Calculated properties

At the r2SCAN meta-GGA level, the (0001) surface of Ta2NbCo9 in R-3m (12.3 Å film) shows a density of states within about 0.2 eV of the Fermi level of 0.407 states/eV per atom, a spin polarisation near the Fermi level of -44.69 % and a largest spin moment on one atom of 1.404 μB.

At the DFT-LDA level, Al5 Ni4 Ti1 in P4/mmm shows a density of states within about 0.2 eV of the Fermi level of 0.497 states/eV per atom.

According to r2SCAN meta-GGA, the (11-20) surface of Co2Cu5 in R-3m (5.0 Å film) has a density of states within about 0.2 eV of the Fermi level of 0.450 states/eV per atom and a largest spin moment on one atom of 2.098 μB.

According to HSE06 hybrid DFT, the (110) surface of Ag2Cu3Al in P2/m (9.4 Å film) has a density of states within about 0.2 eV of the Fermi level of 0.266 states/eV per atom.

According to HSE06 hybrid DFT, the (110) surface of YbPdBi in F-43m (9.4 Å film) has a density of states within about 0.2 eV of the Fermi level of 0.575 states/eV per atom.

According to DFT-LDA, the (10-10) facet of Al1 Ca1 Cu2 in P63/mmc (thickness t = 10.9 Å) (remark: doubtful) has a density of states within about 0.2 eV of the Fermi level of 0.435 states/eV per atom.

At the BEEF-vdW level, a (110) film of SrCaAg2 (about 11 Å thick) shows a density of states within about 0.2 eV of the Fermi level of 0.755 states/eV per atom.

According to GGA-PBEsol, the (001) facet of Ge6 Ta2 Ti1 in C222 (thickness t = 20.2 Å) has a density of states within about 0.2 eV of the Fermi level of 0.581 states/eV per atom.

According to r2SCAN meta-GGA, Co1 Pt1 in P4/nmm has a density of states within about 0.2 eV of the Fermi level of 0.873 states/eV per atom, a mean Fermi velocity of 4.057 10⁵ m/s, a spin polarisation near the Fermi level of -65.26 % and a largest spin moment on one atom of 2.120 μB. As measured, Co1 Pt1 (P4/mmm) has an ordered moment of 1.7 μB (for Co, on a powder).

According to r2SCAN meta-GGA, the (110) facet of Al1 Au2 in Fm-3m (thickness t = 4.2 Å) has a density of states within about 0.2 eV of the Fermi level of 0.301 states/eV per atom.

According to GGA-PBEsol, the (110) surface of BaYPt2 in P4/mmm (5.0 Å film) (remark: doubtful) has a density of states within about 0.2 eV of the Fermi level of 0.479 states/eV per atom.

According to PBEsol+U, a (001) film of MgY2Se3 (about 9 Å thick (on the ordered crystal's own axes), with Dy for the outermost Y) has a density of states within about 0.2 eV of the Fermi level of 1.462 states/eV per atom, a spin polarisation near the Fermi level of -73.60 % and a largest spin moment on one atom of 4.382 μB.

At the r2SCAN+D3(BJ) level, the (100) surface of Ga2Al3O8 in C2/m (13.5 Å film) shows a density of states within about 0.2 eV of the Fermi level of 0.552 states/eV per atom.

According to HSE06 hybrid DFT, the (100) facet of Co1 S4 Ti2 in C2/m (thickness t = 5.5 Å) has a density of states within about 0.2 eV of the Fermi level of 0.220 states/eV per atom, a spin polarisation near the Fermi level of 99.98 % and a largest spin moment on one atom of 0.923 μB.

At the HSE06 hybrid DFT level, the (110) facet of C5 Hf2 Nb1 Ta2 in I4/mmm (thickness t = 9.0 Å) shows a density of states within about 0.2 eV of the Fermi level of 0.166 states/eV per atom.

According to r2SCAN meta-GGA, the (100) facet of Ge2 Lu1 Mn2 in I4/mmm (thickness t = 5.8 Å) has a density of states within about 0.2 eV of the Fermi level of 0.563 states/eV per atom, a spin polarisation near the Fermi level of 6.23 % and a largest spin moment on one atom of 3.897 μB.

At the r2SCAN meta-GGA level, the (100) surface of SrVCoP2 in I-4m2 (3.8 Å film) shows a density of states within about 0.2 eV of the Fermi level of 0.319 states/eV per atom, a spin polarisation near the Fermi level of -39.57 % and a largest spin moment on one atom of 2.020 μB.

According to DFT-LDA, the (101) surface of LaTa2Fe3 in P4/mmm (11.6 Å film) has a density of states within about 0.2 eV of the Fermi level of 1.108 states/eV per atom.

According to MS0, Hf2 Pd1 Si2 in Immm has a density of states within about 0.2 eV of the Fermi level of 0.492 states/eV per atom.

At the TM level, the (100) facet of Ge2 Si1 Sn2 in C2/m (thickness t = 9.4 Å) (remark: doubtful) shows a density of states within about 0.2 eV of the Fermi level of 0.553 states/eV per atom.

According to SOGGA, the (11-20) surface of Si4C3Sn in R3m (8.3 Å film) has a density of states within about 0.2 eV of the Fermi level of 0.218 states/eV per atom.

According to WC, the (100) facet of C4 Mo1 W3 in Imm2 (thickness t = 4.3 Å) has a density of states within about 0.2 eV of the Fermi level of 0.707 states/eV per atom.

At the r2SCAN meta-GGA level, the (110) facet of Pd8 Sb1 Zn2 in C2/m (thickness t = 11.6 Å) shows a density of states within about 0.2 eV of the Fermi level of 0.443 states/eV per atom.

At the GGA-PBEsol level, Ni2 Si1 Zr1 in P63/mmc shows a density of states within about 0.2 eV of the Fermi level of 0.687 states/eV per atom, a shear modulus (Hill average) of 93.94 GPa, a Young's modulus (Hill average) of 241.9 GPa, an elastic constant C11 of 331.6 GPa, an elastic constant C12 of 149.5 GPa and an elastic constant C13 of 113.3 GPa.

At the HSE06 hybrid DFT level, Cu4 Ni4 Pt1 in I4/mmm (remark: doubtful: a missing or small moment may come from starting with too little spin, or none) shows a density of states within about 0.2 eV of the Fermi level of 0.429 states/eV per atom.

According to HSE06 hybrid DFT, Cr1 Ti2 Zn1 in P4/mmm has a density of states within about 0.2 eV of the Fermi level of 0.644 states/eV per atom and a mean Fermi velocity of 3.391 10⁵ m/s.

At the r2SCAN meta-GGA level, LaYNi2Ge4 in Amm2 shows a density of states within about 0.2 eV of the Fermi level of 0.413 states/eV per atom.

According to HSE06 hybrid DFT, the (10-10) surface of CaHgSn in P63mc (8.3 Å film) has a density of states within about 0.2 eV of the Fermi level of 0.421 states/eV per atom.

At the HSE06 hybrid DFT level, the (0001) facet of Ca1 Y3 in P63/mmc (thickness t = 11.4 Å) shows a density of states within about 0.2 eV of the Fermi level of 2.235 states/eV per atom.

According to r2SCAN meta-GGA, Ag2 Ga1 Si1 Sr1 in I4mm has a density of states within about 0.2 eV of the Fermi level of 0.354 states/eV per atom, a shear modulus (Hill average) of 33.52 GPa, a Young's modulus (Hill average) of 86.73 GPa, an elastic constant C11 of 126.8 GPa, an elastic constant C12 of 21.48 GPa and an elastic constant C13 of 55.83 GPa.

According to HSE06 hybrid DFT, Cd1 Co1 O1 S1 in P4/nmm has a density of states within about 0.2 eV of the Fermi level of 0.114 states/eV per atom, a spin polarisation near the Fermi level of 44.33 % and a largest spin moment on one atom of 2.472 μB.

At the GGA-PBEsol level, the (100) facet of N5 Ti4 in I4/m (thickness t = 9.9 Å) shows a density of states within about 0.2 eV of the Fermi level of 0.182 states/eV per atom.